DFT results

| crystal | space group | case | theory | volume per atom [Å3/atom] | expt. |
|---|---|---|---|---|---|
| C1 O8 Si3 | C2 | (001) plane strained biaxially by -0.75% | MACE-MPA-0 (machine-learned potential) | 12.2 | - |
| MnMoN2 | P-6m2 | at 12 GPa | SevenNet-l3i5 (machine-learned potential) | 9.2 | - |
| Nb2Mo2Se5Te3 | Pm | -0.8% uniaxial strain along [001] | PBE+D3(BJ) | 22.0 | - |
| Co1 Ni1 Sn1 | P3m1 | - | SevenNet-0 (machine-learned potential) | 13.8 | Co1 Ni1 Sn1 (P63/mmc): volume = 12.76 Å³/atom (diffraction) |
| hcp Ru | P6_3/mmc | (10-10) plane strained biaxially by -2.4% | PW91 | 13.4 | unstrained Ru (P63/mmc): volume = 13.55 Å³/atom (diffraction) |
| epsilon-InSe | - | - | r2SCAN+D4 | 29.8 | - |
| Ag2 Ni1 Sn1 | F-43m | -1.5% uniaxial strain parallel to [001] | PET-MAD-S 1.6 (machine-learned potential) | 16.5 | - |
| HfSiO4 | I41/amd | +1.2% uniaxial strain along [100] | PET-MAD-S 1.6 (machine-learned potential) | 10.9 | unstrained HfSiO4 (I41/amd): volume = 10.73 Å³/atom (diffraction) |